Q: What does DFT (LDA) give for Si (P43212)?
A: The calculated energy band gap is 1.1 eV.
Experimentally, Si (diamond cubic, Fd-3m) has a band gap of 1.1 eV.

Task: estimate the DFT-PBEsol result for CrAg7 (I4/mmm, tetragonal) (remark: not the ground state).
Answer: density 10.11 g/cm^3, average distance from each atom to its closest neighbor 2.855 Å, cell parameter a 5.710 Å, lattice parameter c 8.129 Å and average distance from the Cr site to its 12 nearest neighbors 2.861 Å

Q: What does optB88-vdW give for Pb3O4 (Pbam) (-0.5% uniaxial strain along [100])?
A: The me* is 0.63 m₀.

Task: estimate the DFT-PBEsol result for GdSc2ZnN (P4/mmm, tetragonal) (at a pressure of 5 GPa).
Answer: DOS near EF (about ±0.2 eV) 0.755 states/eV per atom, electron spin polarization in an energy window around EF -22.61 % and largest on-site spin moment 6.927 μ_B

Q: What does DFT-HSE06 give for Li2PbI4 (Imma, orthorhombic)?
A: The calculated energy band gap is 1.8 eV.

Task: estimate the DFT (LDA) result for Hf6CO2 (P-31m).
Answer: DOS near EF (about ±0.2 eV) 0.809 states/eV per atom

Task: estimate the SOGGA result for C26H12Br4GaS14 (P21/m) (+1.6% biaxial strain in the (001) plane).
Answer: DOS near EF (about ±0.4 eV) 0.060 states/eV per atom

Q: What does DFT-r2SCAN give for Cr2ZnN (P63/mmc)?
A: The average volume per atom is 11 Å³/atom.

Q: What does DFT (LDA) give for CaAl2Te4 (P-42m, tetragonal)?
A: The average volume per atom is 35 Å³/atom.

Task: estimate the HSEsol result for Zr2PdMn3Al2 (P3m1).
Answer: average volume per atom 17 Å³/atom

Q: What does WC give for Sr2RhZnN (P4/mmm, tetragonal)?
A: The bulk modulus K is 82 GPa.

Q: What does HSE06+D3(BJ) give for XeBr4 (I4/m, tetragonal) (at a pressure of 4 GPa)?
A: The calculated min. direct gap is 1.587 eV.

Task: estimate the WC result for MoO2 (molybdenum dioxide) (Pa-3, cubic).
Answer: magnetization M 0.6 μB per atom

Q: What does PBEsol+D3(BJ) give for LaInSe2 (Pm, monoclinic) (remark: doubtful: it includes the strain energy of another functional's geometry)?
A: The E_f is -1.4 eV per atom.

Task: estimate the DFT-r2SCAN result for CdCuO2 (I-42d, tetragonal) (remark: doubtful).
Answer: lattice parameter c 9.770 Å

Task: estimate the DFT-HSE06 result for Ni7Zn3 (C2/m) (spins ferromagnetic) (remark: doubtful: it includes the strain energy of another functional's geometry).
Answer: E_f -0.1 eV per atom

Task: estimate the DFT-PBEsol result for Fe3Sn2Ge (P6/mmm, hexagonal) (moments aligned in the same direction).
Answer: calculated energy band gap 0.0 eV

Task: estimate the SevenNet-l3i5 (machine-learned potential) result for Rb2PdF3I (Amm2, orthorhombic).
Answer: isotropic shear modulus μ (Hill approximation) 7.07 GPa, Young's modulus (Voigt–Reuss–Hill average) 18.32 GPa, Poisson's ratio νH in the Hill approximation 0.295, polycrystalline longitudinal sound velocity 2.353 km s⁻¹, polycrystalline shear wave velocity 1.268 km s⁻¹ and Debye temperature derived from elastic moduli 144.3 K

Q: What does DFT (LDA) give for Ni3Pt (P63/mmc, hexagonal)?
A: The average volume per atom is 11 Å³/atom.

Task: estimate the rSCAN result for Cs2MnF5 (P4/mmm, tetragonal) (remark: not the ground state).
Answer: largest on-site spin moment 3.723 μ_B

Task: estimate the DFT-PBEsol result for Co3Ni (I4/mmm, tetragonal) ([110] axis strained by +2%, remaining dimensions unchanged).
Answer: DOS near EF (about ±0.2 eV) 1.024 states/eV per atom, electron spin polarization in an energy window around EF -72.03 %, largest on-site spin moment 1.713 μ_B, strain energy Es 5.013 meV/atom and uniaxial stress (tension positive) 7.965 GPa

Q: What does r2SCAN+D3(BJ) give for Ti2AsPSe8 (C2/m, monoclinic) ((001) in-plane biaxial strain of -1.2%)?
A: The cell parameter a is 11.91 Å, the lattice parameter b is 6.866 Å, the lattice parameter c is 8.669 Å, the density is 5.265 g/cm^3, the average distance from each atom to its closest neighbor is 2.511 Å and the min. Se–1NN distance is 2.475 Å.

Q: What does DFT-HSE06 give for Cd2SeO (P-4m2)?
A: The calculated min. direct gap is 0.865 eV, the isotropic shear modulus μ (Hill approximation) is 17.22 GPa, the Young's modulus (Voigt–Reuss–Hill average) is 47.71 GPa, the elastic stiffness constant C11 is 112.8 GPa, the elastic stiffness constant C12 is 65.95 GPa and the elastic stiffness constant C13 is 62.03 GPa.

Task: estimate the DFT-PBEsol result for Ag4SnSiS6 (Cm, monoclinic).
Answer: average volume per atom 22 Å³/atom

Task: estimate the GLLB-SC result for ZrMo2O8 (zirconium molybdate) (P-3m1, trigonal) (under uniaxial strain of +2% in the [1-100] direction) (remark: doubtful).
Answer: mh* (harmonic average over directions) 4.371 m₀

Task: estimate the MACE-MPA-0 (machine-learned potential) result for Y4SeS2 (R-3m, rhombohedral).
Answer: E_f -1.7 eV per atom

Q: What does DFT (LDA) give for C6H10ClNPbS2 (P-1, triclinic)?
A: The mh* (harmonic average over directions) is 2.804 m₀.

Task: estimate the DFT-PBEsol result for GeSi4C5 (Cm, monoclinic).
Answer: mh* (harmonic average over directions) 0.469 m₀

Task: estimate the DFT-HSE06 result for In4GaP3As2 (Imm2) (-1% biaxial strain in the (001) plane).
Answer: distance from Ga to its farthest first-shell neighbor 2.442 Å and lattice strain perpendicular to the (001) planes 1.095 %

Task: estimate the AM05 result for CaMg (Pnma, orthorhombic).
Answer: DOS near EF (about ±0.2 eV) 0.717 states/eV per atom

Q: What does DFT-HSE06 give for Sr2Pd3ZnGe4 (P-4m2, tetragonal) (under uniaxial strain of +1% in the [001] direction)?
A: The calculated energy band gap is 0.0 eV.

Q: What does DFT-r2SCAN give for Cs2RbNbOF5 (I4mm, tetragonal) ((100) in-plane biaxial strain of -1%)?
A: The lattice parameter c is 9.257 Å, the density is 4.476 g/cm^3, the average distance from each atom to its closest neighbor is 2.304 Å, the min. O–1NN distance is 1.779 Å, the distance from O to its farthest first-shell neighbor is 1.779 Å and the lattice strain perpendicular to the (100) planes is 0.990 %.